DFT results

Within DFT-HSE06, orthorhombic Cs2VI3F (space group Immm, no. 71) (+2% [010] uniaxial strain) is found to have a longest distance from V to its first shell of neighbours of 2.142 Å and a mean transverse strain of -0.382 %.
LaCoSi3 (space group Fmm2) was studied in BLYP, where its calculated band gap equals 0.00 eV.
tetragonal ordered Zr0.25Hf0.75N (space group I4/mmm, no. 139) (same cell size and shape as ZrTi3N4) was studied in DFT-HSE06, where its calculated band gap equals 0.00 eV.
Within r2SCAN+rVV10, cubic spinel MgV2O4 (+1.6% [001] uniaxial strain) (remark: not the ground state) is found to have a volume of 10.5 Å³/atom. As measured, unstrained MgV2O4 (Fd-3m) has a volume of 10.66 Å³/atom (diffraction).
Within CHGNet 0.3.0 (machine-learned potential), NbAgCo3Ni (space group R3m) (remark: without LO-TO splitting) is found to have a top optical phonon of 257 cm-1.
Within DFT-PBEsol, cubic KTlZn2F6 (space group Fm-3m, no. 225) is found to have a static permittivity of 15.2.
Within DFT-PBEsol, orthorhombic CaO3 (space group Aea2, no. 41) is found to have a bulk modulus of 78 GPa.
tetragonal GaAl2N3 (space group I4/mmm, no. 139) (+0.8% (001) biaxial strain) was studied in DFT-r2SCAN, where its calculated band gap equals 3.25 eV. When GaAl2N3 (alloy, P63mc) is measured, the band gap is 4.87 eV (film, optical transmittance and reflectance).
Within WC, tetragonal BaMg2As2 (space group I4/mmm, no. 139) is found to have a calculated smallest direct gap of 1.083 eV.
D03 Fe3Ge (+2.4% [111] uniaxial strain) was studied in DFT-HSE06, where its density of states within about 0.2 eV of the Fermi level equals 0.430 states/eV per atom, its spin polarisation near the Fermi level equals -49.20 %, its largest spin moment on one atom equals 2.986 μB, its energy relative to the unstrained cell equals -17.40 meV/atom and its uniaxial stress, positive in tension equals -2.233 GPa. As measured, unstrained Fe3Ge (Pm-3m) has an ordered moment of 2.2 μB (for Fe, by magnetisation measurements).
Within PET-OMat-S (machine-learned potential), trigonal TiPdTe4 (space group P-3m1, no. 164) is found to have an elastic constant C44 of 11.07 GPa, a Poisson's ratio (Hill average) of 0.338, a longitudinal speed of sound in a polycrystal of 2.668 km/s, a transverse speed of sound in a polycrystal of 1.321 km/s and an elastic Debye temperature of 147.1 K.
orthorhombic NbMo5PtIr (space group Pmm2, no. 25) was studied in AM05, where its calculated band gap equals 0.00 eV.
Within DFT-PBEsol, rhombohedral TaAl4 (space group R-3m, no. 166) is found to have a phonon-limited resistivity at 300 K of 14.7 μΩ cm.
Within MACE-MPA-0 (machine-learned potential), tetragonal PbSn4SeTe4 (space group I4mm, no. 107) (+2% (100) biaxial strain) is found to have a volume of 33.2 Å³/atom.
hexagonal ScIrGa (space group P-6m2, no. 187) was studied in PET-MAD-S 1.6 (machine-learned potential) (remark: without LO-TO splitting), where its top optical phonon equals 249 cm-1.
Within rigid-ion Morse (force field), rhombohedral ScZnAlO4 (space group R3m, no. 160) (-2.4% [0001] uniaxial strain) is found to have a volume of 10.6 Å³/atom.